- Ti2Si3C5 [P3m1], +0.5% uniaxial strain along [0001]: DFT (LDA) hole mass (harmonic mean over directions) 0.785 m_e, energy relative to the unstrained cell 0.283 meV/atom, uniaxial stress, positive in tension 1.647 GPa
- cubic LaB₆ (lanthanum hexaboride) [Pm3̄m, cubic], biaxially strained by -3% in the (111) plane, cell otherwise fixed: DFT-r2SCAN mean distance to the nearest neighbour 1.813 Å, shortest distance from La to its first shell of neighbours 2.961 Å, longest distance from La to its first shell of neighbours 3.054 Å
- matlockite-type bismuth(III) oxychloride, pressurized to 6 GPa: HSE06@PBE calculated smallest direct gap 4.107 eV; vs measured: BiOCl (P4/nmm) at ambient pressure: smallest direct gap 3.5 eV (298 K, optical absorption)
- rhombohedral In5 P1 Sb4 [R3m, rhombohedral], under +2.25% shear between [0001] and [11̄00]: DFT-PBE (remark: doubtful) density of states within about 0.2 eV of the Fermi level 0.047 states/eV per atom
- PdPt3Si4 [Amm2], -1% uniaxial strain along [010]: DFT-PBEsol density of states within about 0.2 eV of the Fermi level 0.141 states/eV per atom, energy relative to the unstrained cell 0.396 meV/atom, uniaxial stress, positive in tension -0.766 GPa
- orthorhombic Ta₂O₅ (ditantalum pentoxide) [Pmm2, orthorhombic], (001)-plane biaxial strain: -2%: PET-MAD-S 1.6 (machine-learned potential) energy relative to the unstrained cell 11.40 meV/atom, mean in-plane stress, positive in tension -7.421 GPa
- AgAuSn8 [C222]: DFT-PBEsol density 8.355 g/cm³, mean distance to the nearest neighbour 2.861 Å, mean distance from the Ag site to its 8 nearest neighbours 2.881 Å
- NiSi2 [Fm-3m]: revPBE density of states within about 0.2 eV of the Fermi level 0.291 states/eV per atom, mean Fermi velocity 6.577 10⁵ m/s
- rutile hafnium(IV) oxide [P4₂/mnm, tetragonal]: HSE06@PBE calculated band gap 5.84 eV; vs measured: HfO2 (phase not stated): band gap 5.5 eV (approximate)
- tetragonal MnO₂ (manganese(IV) oxide) [P4₂nm, tetragonal], pressurized to 12 GPa: DFT (LDA) magnetic moment 0.00 μB per atom
- hexagonal Cs1 In1 O2 [P6₃/mmc, hexagonal]: r2SCAN+D4 electron effective mass 0.31 electron masses
- Mo1 Nb1 S3 Se1, nanosheet: DFT-PBE density of states within about 0.2 eV of the Fermi level 0.468 states/eV per atom
- NbW3Se4Te4 [Pm], +4.5% shear strain between [010] and [100]: DFT (LDA) (remark: doubtful) density of states within about 0.4 eV of the Fermi level 0.320 states/eV per atom
- hexagonal Cu2 Ni1 Se3 [P6̄m2, hexagonal], pressurized to 3 GPa: DFT-PBE lattice constant a 3.949 Å, lattice constant c 17.07 Å, density 6.089 g/cm³, mean distance to the nearest neighbour 2.339 Å, shortest distance from Se to its first shell of neighbours 2.280 Å, longest distance from Se to its first shell of neighbours 2.448 Å
- orthorhombic Cd2 Hg1 Mg1 S4 [Amm2, orthorhombic]: DFT-PBE electron effective mass 0.11 electron masses
- hexagonal Cs1 O2 Y1 [P6₃/mmc, hexagonal], pressurized to 4.5 GPa: SevenNet-l3i5 (machine-learned potential) volume 18.0 Å³ per atom
- orthorhombic Ge1 O4 Si1 [Cmmm, orthorhombic], (001)-plane biaxial strain: +3%: DFT (LDA) energy relative to the unstrained cell 20.48 meV/atom, mean in-plane stress, positive in tension 12.06 GPa
- tetragonal La1 O6 Rb1 Sn2 [P4/mmm, tetragonal]: DFT-PBEsol lattice constant a 4.070 Å, lattice constant c 8.188 Å, density 6.830 g/cm³, mean distance to the nearest neighbour 2.194 Å, shortest distance from Rb to its first shell of neighbours 2.878 Å, longest distance from Rb to its first shell of neighbours 3.102 Å
- TaMoCo2 [Cmmm]: DFT-PBEsol (remark: doubtful: the k-mesh, or the interpolation on it, may be too coarse) density of states within about 0.2 eV of the Fermi level 0.934 states/eV per atom, mean Fermi velocity 3.947 10⁵ m/s
- trigonal Ge2 Mg1 Te5 Ti1 [P3m1, trigonal], under +2.25% shear between [11̄00] and [0001]: rev-vdW-DF2 magnetic moment 0.03 μB per atom
- D023-ZrGa₃ [I4/mmm, tetragonal]: rSCAN volume 16.9 Å³ per atom
- MnP-type PtGe [Pnma]: vdW-DF-cx density of states within about 0.2 eV of the Fermi level 0.250 states/eV per atom
- rhombohedral Al1 Ga5 N6 [R3, rhombohedral], (0001)-plane biaxial strain: -0.8%: r2SCAN+rVV10 hole mass (harmonic mean over directions) 0.559 m_e, energy relative to the unstrained cell 2.191 meV/atom, mean in-plane stress, positive in tension -3.750 GPa
- beta-plumbous fluoride: GW (G0W0 from PBE) calculated smallest direct gap 6.564 eV; vs measured: band gap 5.84 eV (298 K, reflectance)
- ZrS2, sheet, +1% biaxial strain in its plane: SevenNet-0+D3(BJ) (machine-learned potential) energy relative to the unstrained cell 1.971 meV/atom, mean in-plane stress, positive in tension 0.809 N/m
- trigonal Ga1 In1 N2 [P3m1, trigonal], (0001)-plane biaxial strain: +3%: MACE-MPA-0 (machine-learned potential) energy relative to the unstrained cell 17.58 meV/atom, mean in-plane stress, positive in tension 6.523 GPa
- monoclinic Nb1 Si4 Ti1 [C2/m, monoclinic], (001)-plane biaxial strain: +0.75%: DFT-PBEsol volume 14.5 Å³ per atom
- Li5SbO [F-43m]: DFT-PBE electron effective mass 0.12 electron masses
- RhPd [R-3m], +1.5% biaxial strain in the (0001) plane: DFT-PBEsol volume 14.3 Å³ per atom
- orthorhombic Ba1 Cl2 F2 Sr1 [Imma, orthorhombic], [010] axis strained uniaxially by -0.5%: PBE+D3(BJ) hole mass (harmonic mean over directions) 1.745 m_e, energy relative to the unstrained cell 0.095 meV/atom, uniaxial stress, positive in tension -0.280 GPa
- orthorhombic Mo1 S8 W3 [Pmm2, orthorhombic]: rev-vdW-DF2 density 6.970 g/cm³, mean distance to the nearest neighbour 2.414 Å, lattice constant a 3.170 Å, lattice constant b 12.37 Å, lattice constant c 5.490 Å, mean distance from the S site to its 3 nearest neighbours 2.415 Å
- orthorhombic Cd3 Mg5 S8 [P222, orthorhombic], [100] axis strained uniaxially by -1%: DFT-PBEsol volume 23.3 Å³ per atom